Task: estimate the r2SCAN+rVV10 result for Bi2MoO5I2 [Amm2].
Answer: average volume per atom 22.2 A^3/atom

Q: What does DFT-r2SCAN give for Co₆Mn₃Ge₂As [No. 139]?
A: The average volume per atom is 11.6 A^3/atom.

Task: estimate the r2SCAN+rVV10 result for GaAuTe₂ [No. 122].
Answer: average volume per atom 29.6 A^3/atom

Q: What does DFT-r2SCAN give for Co₈Mn₅Ge₃ [No. 65]?
A: The average volume per atom is 11.5 A^3/atom.

Task: estimate the DFT-r2SCAN result for half-Heusler FeTiSb.
Answer: average volume per atom 18.0 A^3/atom

Q: What does DFT-r2SCAN give for Cs2NiSb2 [Pmma]?
A: The average volume per atom is 41.4 A^3/atom.

Q: What does DFT-r2SCAN give for Ni6SnTeSe [I4mm]?
A: The average volume per atom is 14.4 A^3/atom.

Q: What does r2SCAN+U give for NiF3 [P312]?
A: The average volume per atom is 10.3 A^3/atom.

Q: What does DFT-r2SCAN give for Al₈Ni₄Zr [No. 139]?
A: The average volume per atom is 13.9 A^3/atom.

Task: estimate the DFT-r2SCAN result for SnNa₂S₃ [No. 9].
Answer: average volume per atom 24.9 A^3/atom

Q: What does DFT-r2SCAN give for KBa2GdS4 [I-42m]?
A: The average volume per atom is 28.6 A^3/atom.

Q: What does r2SCAN+rVV10 give for Rb₇Br₉ [No. 10]?
A: The average volume per atom is 40.4 A^3/atom.

Task: estimate the DFT-PBE result for TiSm₂N₃ [No. 164].
Answer: average volume per atom 13.7 A^3/atom

Q: What does DFT-r2SCAN give for TiK₂P₂ [No. 72]?
A: The average volume per atom is 29.3 A^3/atom.

Task: estimate the DFT-PBE result for Eu₂SeF₂ [No. 164].
Answer: average volume per atom 21.6 A^3/atom

Q: What does r2SCAN+rVV10 give for PdCs₂I₃Cl [No. 38]?
A: The average volume per atom is 44.5 A^3/atom.

Q: What does DFT-r2SCAN give for V₂SiS₄ [No. 53]?
A: The average volume per atom is 16.2 A^3/atom.

Q: What does DFT-r2SCAN give for SnHg₃ZrTe [No. 129]?
A: The average volume per atom is 26.2 A^3/atom.

In experiments on KPF6 (Pa-3), the volume is 14.32 Å³/atom (diffraction).
Task: estimate the r2SCAN+rVV10 result for KPF₆ (potassium hexafluorophosphate) [No. 148].
Answer: average volume per atom 12.4 A^3/atom

Task: estimate the r2SCAN+rVV10 result for CrInS₂ [No. 160].
Answer: average volume per atom 19.7 A^3/atom

When Ti5Te4 (I4/m) is measured, the volume is 21.65 Å³/atom (diffraction).
Q: What does r2SCAN+rVV10 give for Ti₅Te₄ [No. 87]?
A: The average volume per atom is 21.8 A^3/atom.

Task: estimate the r2SCAN+rVV10 result for KLi4Br5 [P21].
Answer: average volume per atom 27.6 A^3/atom

Q: What does r2SCAN+D4 give for NbTeSe [No. 12]?
A: The average volume per atom is 24.7 A^3/atom.

Task: estimate the DFT-PBEsol result for CoBa₃N₃ [No. 176].
Answer: average volume per atom 21.1 A^3/atom

Q: What does r2SCAN+rVV10 give for HfHgSe₂ [No. 164]?
A: The average volume per atom is 26.4 A^3/atom.

Q: What does DFT-r2SCAN give for Li3Nb2B6 [P-6m2]?
A: The average volume per atom is 11.3 A^3/atom.

Q: What does r2SCAN+rVV10 give for BiLuNa₂S₄ [No. 119]?
A: The average volume per atom is 21.9 A^3/atom.

In the lab, BaClF (P4/nmm) shows a volume of 23.56 Å³/atom (diffraction).
Task: estimate the r2SCAN0 result for BaClF (barium chlorofluoride) [No. 198].
Answer: average volume per atom 27.2 A^3/atom

Q: What does DFT-r2SCAN give for TlRbF₄ [No. 14]?
A: The average volume per atom is 17.9 A^3/atom.

Task: estimate the r2SCANh result for AlLa₃O₆ [No. 36].
Answer: average volume per atom 15.5 A^3/atom

Task: estimate the r2SCANh result for CuBaSb [No. 194].
Answer: average volume per atom 29.2 A^3/atom

Task: estimate the DFT-r2SCAN result for VCo3B2 [P6/mmm] (no spin).
Answer: average volume per atom 9.3 A^3/atom